Simulation summary

Q: What does GGA-PBEsol give for HfPtS4 in P2/m (on the lattice of HfPtSe4)?
A: The calculated band gap is 0.73 eV.

Q: What does PBE0 give for CuBiO$_2$ in P3m1 (P = 4 GPa)?
A: The calculated band gap is 2.75 eV.

Q: What does DFT-LDA give for K$_2$La$_2$Si$_3$O$_{10}$ in I4/mmm?
A: The calculated band gap is 2.46 eV.

Task: estimate the PBE0 result for B6N5P in P-6m2.
Answer: calculated band gap 0.95 eV

Q: What does GW (G₀W₀@PBE) give for GaS in P-6m2 (+3% biaxial strain in the (0001) plane, other dimensions held)?
A: The calculated band gap is 2.04 eV.
When unstrained GaS (P63/mmc) is measured, the band gap is 2.5 eV.

Q: What does PBE0@PBE give for GaAlO$_3$ in R3c (-1.5% isotropic strain within the (10$\bar{1}$0) plane)?
A: The calculated band gap is 6.60 eV.
As measured, GaAlO3 (alloy, R-3c) has a band gap of 6.45 eV (film, XPS energy-loss onset).

Task: estimate the GGA-PBEsol result for Y$_2$Re$_4$SiGeC$_2$ in Amm2 (-0.8% isotropic strain within the (001) plane).
Answer: calculated band gap 0.00 eV

Q: What does GGA-PBE give for Ge$_3$Si$_3$N$_8$ in P$\bar{6}$ (+3% (0001) biaxial strain, out-of-plane dimension fixed)?
A: The calculated band gap is 2.48 eV.

Task: estimate the AM05 result for Ba$_2$ScSbO$_6$ in P4/mmm (P4/mmm configuration, 67% heteroatomic pairs).
Answer: calculated band gap 2.22 eV
When Ba2ScSbO6 (Fm-3m) is measured, the band gap is 4.2 eV (powder, diffuse reflectance).

Q: What does revPBE give for Be$_3$Ga in P$\bar{6}$m2?
A: The calculated band gap is 0.00 eV.

Q: What does GGA-PBEsol give for SnSi$_2$Ge$_3$ in Cc?
A: The calculated band gap is 0.30 eV.

Task: estimate the GGA-PBE result for Y3ScMg4 in Im-3m.
Answer: calculated band gap 0.00 eV

Q: What does GGA-PBEsol give for Sr$_4$Sb$_2$O in I4/mmm (at the lattice parameters of Ba$_4$Sb$_2$O)?
A: The calculated band gap is 0.96 eV.

Task: estimate the GGA-PBE result for Ag$_2$ZnO$_4$ in I4$_1$/amd (at the lattice parameters of Cu$_2$ZnO$_4$).
Answer: calculated band gap 0.27 eV

Q: What does GGA-PBE give for BaSrHf2O6 in P4/mmm (+1% uniaxial strain along [001], other dimensions held)?
A: The calculated band gap is 3.61 eV.

Q: What does HSE06@PBE give for 8H-SiC in P6$_3$mc (+1% uniaxial deformation along [1$\bar{1}$00], cell otherwise fixed)?
A: The calculated band gap is 2.64 eV.
Experiment gives unstrained SiC (8H, P63mc) a band gap of 2.86 eV (indirect, exciton gap).

Q: What does WC give for SrFeO$_2$ in P4/mmm (+2.4% isotropic strain within the (001) plane)?
A: The calculated band gap is 0.00 eV.

Task: estimate the GGA-PBEsol result for Hf2S2SeTe in Pm (-1.5% uniaxial strain along [010]).
Answer: calculated band gap 0.00 eV

Q: What does HSEsol give for CaFCl in P4/nmm (at the lattice parameters of SrFCl)?
A: The calculated band gap is 6.38 eV.

Task: estimate the HSE06@PBE result for HfGeSi2O8 in I-4m2.
Answer: calculated band gap 3.27 eV

Q: What does GGA-PBEsol give for Hf$_6$TiC$_7$ in R$\bar{3}$m?
A: The calculated band gap is 0.00 eV.

Task: estimate the r²SCAN+D3(BJ) result for NaCdSb in Pnma (+1.2% isotropic strain within the (100) plane).
Answer: calculated band gap 0.24 eV

Q: What does DFT-LDA give for θ-Ga$_2$Cu?
A: The calculated band gap is 0.00 eV.

Q: What does GGA-PBE give for MoVC in P3m1 (on the lattice of TaVC)?
A: The calculated band gap is 0.00 eV.
Measurements on unstrained MoVC (hexagonal) find a band gap of 0 eV (a metal, no gap).